Calculated properties

Task: estimate the DFT-r2SCAN result for BaAg$_{2}$As$_{2}$ in I4/mmm, tetragonal.
Answer: volume 24 A^3/atom
When it is measured, the volume is 23.02 Å³/atom (295 K, diffraction).

Task: estimate the DFT-r2SCAN result for SrNdAlO$_{4}$ in I4mm, tetragonal.
Answer: bulk modulus 166 GPa